Computed values

Calculations on Sn<sub>2</sub>Si<sub>3</sub> (space group R3m) with GFN1-xTB (tight binding) yield a V/N of 26.0 Å³/atom. With PBEsol, we obtain for Cu<sub>3</sub>Ta (space group P6<sub>3</sub>/mmc) a V/N of 13.0 Å³/atom. Calculations on In7P5As2 (space group R3m) with PBEsol yield a V/N of 26.2 Å³/atom. Calculations on SnInAg<sub>2</sub>Sb<sub>2</sub> (space group R3m) with PBEsol yield a V/N of 25.0 Å³/atom. Calculations on CaZr2Ir2 (space group Fmmm) with PBEsol yield a V/N of 21.9 Å³/atom. With r2SCAN, we obtain for ilmenite NiTiO3 (space group R-3) (+1.5% uniaxial strain along [1-100]) (remark: not the ground state) a V/N of 10.1 Å³/atom. Experimentally, unstrained NiTiO3 (R-3) has a volume of 10.11 Å³/atom (diffraction). With PBEsol, we obtain for BeCu2BrCl3 (space group Cm) a V/N of 20.3 Å³/atom. With LAK, we obtain for Cd<sub>3</sub>MgO<sub>4</sub> (space group P-43m) a V/N of 15.7 Å³/atom. With MACE-MPA-0 (machine-learned potential), we obtain for Pt<sub>2</sub>Ir<sub>2</sub>Sr<sub>4</sub>C<sub>3</sub>N (space group Fmmm) a V/N of 20.2 Å³/atom. With PBEsol, we obtain for Cs2MoOI5 (space group I4mm) (remark: not the ground state) a V/N of 39.9 Å³/atom. With r2SCAN, we obtain for Hf<sub>4</sub>CN<sub>3</sub> (space group Pm-3m) a V/N of 11.8 Å³/atom. With PBEsol+D3(BJ), we obtain for TlCl<sub>2</sub>Br (space group Cm) (at 4.5 GPa) a V/N of 23.5 Å³/atom. With r2SCAN, we obtain for corundum-type Ti2O3 (space group R-3c) a V/N of 10.3 Å³/atom. In the lab, it shows a volume of 10.44 Å³/atom (diffraction). Calculations on Zr4B2SnGe (space group P-6m2) with HSE06 yield a V/N of 18.4 Å³/atom. With r2SCAN, we obtain for CuRhHf<sub>4</sub> (space group P4/mmm) a V/N of 18.6 Å³/atom. Calculations on CsPb2F5 (space group I4/mmm) with PBEsol yield a V/N of 19.4 Å³/atom.